Simulation summary

wurtzite lanthanum nitride
functional: optB88-vdW
volume per atom: 21.8 Å³/atom
measured: LaN (Fm-3m): volume = 18.62 Å³/atom (diffraction)

Y4RuNi intermetallic in No. 97
functional: r2SCAN+rVV10
electronic density of states near the Fermi level (within about 0.4 eV): 1.044 states/eV per atom